We ran GGA-PBEsol on Ag3 Ga2 Te6 Tl1 in No. 82 (remark: without LO-TO splitting) and found that its top zone-centre optical mode is 203 cm-1. When Fe3MnNi12 in P4/mmm is calculated with GGA-PBEsol (remark: without LO-TO splitting), the top zone-centre optical mode is 294 cm-1. When Hg1 In4 Te3 in No. 13 is calculated with PET-OMat-S (machine-learned potential), the formation energy is -0.24 eV per atom. When SnCd3S4 in Pm is calculated with B3LYP, the calculated minimum direct energy gap is 2.647 eV and the median ħω of optical transitions is 6.145 eV. We ran HSE06 hybrid DFT on Cs3KRb2O6 in Imm2 (+2.4% biaxial strain in the (001) plane) and found that its electron effective mass m* is 0.67 m_e. When 8H-SiC (ε_biax = -2.4% in the (11-20) plane) is calculated with DFT-LDA, the cell volume per atom is 9.9 Å^3/atom. Experimentally, unstrained SiC (8-layer polytype, P63mc) has a volume of 10.34 Å³/atom (diffraction). We ran OFR2 on Mg2Ga in P-62c and found that its density of states N(E) averaged over approximately EF ± 0.4 eV is 0.330 states/eV per atom. We ran CAM-B3LYP on Cd2 S3 Se1 Sn2 in No. 25 (constrained to the Pb2Cd2S3Se lattice) and found that its calculated band gap is 3.66 eV.